First-principles data

[r2SCAN] Fe₃GeTe₂ (P6₃/mmc) (remark: the magnetic order is undecided): largest atomic moment = 2.80 μB, magnetisation = 0.68 T, size of the spin polarisation at Fermi level = 29 %, lead of parallel spins over the best other order = 4 meV per magnetic atom [measured: ordered moment = 1.625 μB (for Fe, saturation moment per Fe at 0 K), saturation moment per atom = 0.7391 μB (2 K, vibrating-sample magnetometry)]